{"formula": "F1 Ga1 Te1", "sg": "Pnnm, no. 58", "xc": "r²SCAN+rVV10", "formation energy [eV/atom]": -1.42}
{"formula": "Ba1 Ni1 Sn4", "sg": "Cmcm, no. 63", "xc": "r2SCAN meta-GGA", "formation energy [eV/atom]": -0.34}
{"formula": "Al2 Se4 Te1", "sg": "I4/m, no. 87", "xc": "r²SCAN, of the electrons alone, at long wavelengths", "birefringence δ": 0.638, "index of refraction": 2.827}
{"formula": "Ba1 K2 Pb1", "sg": "Pmmn, no. 59", "xc": "HSE06 hybrid DFT", "Heyd–Scuseria–Ernzerhof (HSE06) energy gap E_g [eV]": 0.00}
{"formula": "Li1 S2 Sb1", "sg": "Cc, no. 9", "xc": "r2SCAN meta-GGA", "electron band mass [m₀]": 0.33}
{"formula": "B12 Br9 H3 K2", "sg": "R3, no. 146", "xc": "r2SCAN meta-GGA", "highest Γ-point phonon frequency without LO–TO splitting [1/cm]": 2674, "frequency of the most intense Raman mode in the 120–400 cm⁻¹ range [1/cm]": 192, "Raman scattering efficiency of the strongest peak in the 120–400 cm⁻¹ range [10⁻⁹ per cm and steradian]": 79.2, "total Raman dS/dΩ (non-LO modes, 120–400 cm⁻¹) [10⁻⁹ per cm and steradian]": 178.1, "integrated intensity of the strongest Raman peak between 120 and 400 cm⁻¹ relative to the whole spectrum [%]": 17}
{"formula": "As4 S3 Te3", "sg": "P-1, no. 2", "xc": "r²SCAN+rVV10", "volume per atom [Å^3/atom]": 27.1}
{"formula": "Ge1 Li2 Pb1 S4", "sg": "I-42m, no. 121", "xc": "an optimally tuned hybrid (PBE-based)", "optimally tuned short-range exact-exchange fraction [%]": 27.0, "spread of the Wannier function used for tuning [Å²]": 3.68}
{"formula": "Na1 Nb1 Te2", "sg": "R3m, no. 160", "case": "gap: G0W0, wavelength: 1064, thickness: 500", "xc": "r²SCAN with independent particles and G0W0's gap, where absorption reaches 1 per μm", "remark": "by direct transitions alone, 0.35 eV above the indirect gap", "photon energy at which the absorption coefficient reaches 1 μm⁻¹ [eV]": 1.12}
{"formula": "Al2 Lu1 Pt2", "sg": "I4/mmm, no. 139", "xc": "r2SCAN meta-GGA", "crystallographic density D_x [g/cm^3]": 11.46, "decomposition energy (negative if stable) [meV atom⁻¹]": 40, "crystal binding energy relative to isolated atoms [eV/atom]": 5.75, "DOS at E_F [per eV per atom]": 0.47}
{"formula": "Ba1 Mg2 Se3", "sg": "Cmc21, no. 36", "xc": "HSE06 hybrid DFT", "calculated energy gap [eV]": 3.43}
{"formula": "Au1 Cs2 Nb1 S4", "sg": "P21/m, no. 11", "xc": "HSE06 hybrid DFT", "calculated energy gap [eV]": 2.60}
{"formula": "LiPS2", "sg": "C2/c", "xc": "HSE06+D3", "net magnetic moment μ [μB/atom]": 0.00}
{"formula": "Li1 Nb1 O6 W1", "sg": "P-421m, no. 113", "xc": "r2SCAN meta-GGA", "ε(0)": 235.5}
{"formula": "Bi1 Pt1 Th1", "sg": "F-43m, no. 216", "xc": "GGA-PBE", "volume per atom [Å^3/atom]": 27.9}
{"formula": "Mo5 Re3", "sg": "P-4m2, no. 115", "xc": "GGA-PBEsol", "ρ(300 K) [μΩ cm]": 53.3}
{"formula": "Cl3 In5 Te6", "sg": "Pm, no. 6", "xc": "r²SCAN+rVV10", "remark": "or more", "hole effective mass in the heaviest direction [m₀]": 50}
{"formula": "BaSi6ON8", "sg": "Imm2", "xc": "GW (G0W0@r²SCAN)", "calculated energy gap [eV]": 6.43}
{"formula": "Ge1 Sb1 Ti1", "sg": "P4/nmm, no. 129", "xc": "GGA-PBEsol", "smallest principal value of the phonon-limited resistivity tensor at 300 K [μΩ cm]": 16.07, "ρ_max/ρ_min over crystal directions": 3.76, "electrical resistivity of a square nanowire 8 nm wide at 300 K [μΩ cm]": 34.3}
{"formula": "alpha-GeSe", "sg": "Pnma, no. 62", "xc": "r²SCAN+D4 with independent particles and HSE06's gap", "difference in optical absorption threshold between polarizations [eV]": 0.42}
{"formula": "Cu3 Hg5 Zr1", "sg": "I4mm, no. 107", "xc": "r²SCAN+rVV10", "formation energy [eV/atom]": 0.04}
{"formula": "Cl6 Pt1 Rb2", "sg": "Fm-3m, no. 225", "xc": "r²SCAN+rVV10", "net magnetic moment μ [μB/atom]": 0.00}
{"formula": "Bi2 O1 Pb1 S3", "sg": "P4/nmm, no. 129", "xc": "r²SCAN+rVV10", "hole effective mass in the heaviest direction [m₀]": 34.1, "VB1–VB2 splitting at the VBM [eV]": 0.20, "smallest splitting between the lowest and next conduction bands near the conduction band minimum [eV]": 0.00, "minimum VB1–VB2 splitting over states near the VBM [eV]": 0.00}
{"formula": "F6 Ga1 Na1 Tl2", "sg": "R-3m, no. 166", "xc": "r2SCAN meta-GGA", "formation energy [eV/atom]": -2.59}
{"formula": "As3 Ir1 Sn3", "sg": "Cm, no. 8", "xc": "r²SCAN+rVV10", "volume per atom [Å^3/atom]": 23.3}
{"formula": "Ba2 Bi2 Sb1", "sg": "Immm, no. 71", "xc": "r²SCAN+rVV10", "formation energy [eV/atom]": -0.95}
{"formula": "Ni1 Si3 W2 Zr3", "sg": "Amm2, no. 38", "xc": "r2SCAN meta-GGA", "formation energy [eV/atom]": -0.71}
{"formula": "Co1 P1 Zr4", "sg": "P4/mcc, no. 124", "xc": "r2SCAN meta-GGA", "remark": "the magnetic order is undecided", "net magnetic moment μ [μB/atom]": 0.01}
{"formula": "Hg1 In5 Pt6", "sg": "P-6m2, no. 187", "xc": "r²SCAN+rVV10", "current spin polarization P (majority minus minority) [%]": 0.0, "root-mean-square band velocity at E_F [10⁵ m/s]": 8.61, "ω_p,min over all directions [eV]": 2.75, "resistivity–MFP product [10⁻¹⁶ Ω m²]": 17.7, "best-axis resistivity scaling figure of merit ρ_0 × λ [10⁻¹⁶ Ω m²]": 7.3, "worst-axis ρλ product [10⁻¹⁶ Ω m²]": 59.8}
{"formula": "B2 F7 Rb1", "sg": "P2, no. 3", "xc": "r²SCAN+rVV10", "formation energy [eV/atom]": -3.15}
{"formula": "tetragonal TlS", "sg": "I4/mcm", "xc": "r2SCAN meta-GGA", "volume per atom [Å^3/atom]": 26.8, "observed": "volume 25.76 Å³/atom (diffraction)"}
{"formula": "Ta3Fe4Os2Al3", "sg": "I4/mmm", "xc": "r2SCAN meta-GGA", "net magnetic moment μ [μB/atom]": 0.00}